First-principles data

r2SCAN meta-GGA gives a neutral Pt vacancy in Pt5Ga3 (space group Pbam) (Pt-rich) a formation enthalpy of 0.72 eV.

r²SCAN+rVV10 predicts that the (130) surface of orthorhombic SiSe2 (space group Ibam) has a specific surface energy of 0.13 J m⁻².

r2SCAN meta-GGA gives stannous tungstate (space group P213) a surface energy weighted by Wulff facet area fractions of 0.27 J m⁻², a flatness of the Wulff construction of 1, a Wulff shape elongation of 1, a sphericity of the Wulff shape of 0.94 and a nanoparticle formation energy (size 5 nm) of -1.962 eV/atom.

HSE06 hybrid DFT gives BeSb2O6 (space group P42/mnm) a calculated electronic band gap of 3.60 eV.

r2SCAN meta-GGA gives T-YTaO4 (space group I41/a) a formation enthalpy of -3.55 eV/atom. Experiment gives YTaO4 (M' monoclinic, P2/c) a formation enthalpy of -2067 kJ/mol (powder, 298 K, oxide melt solution calorimetry with literature oxide enthalpies).

r2SCAN meta-GGA gives CuMnS2 (space group Pnma) a magnetic moment per atom of 0.00 μB per atom.

r2SCAN meta-GGA gives tristrontium tungstate (space group P21/c) a D_calc of 6.11 g/cm^3, an E_hull (compound itself excluded from the hull) of 6 meV/atom and a cohesive energy of 6.02 eV/atom.

r2SCAN meta-GGA predicts that Au3Ti6N4 (space group P3m1) has a formation enthalpy of -1.30 eV/atom.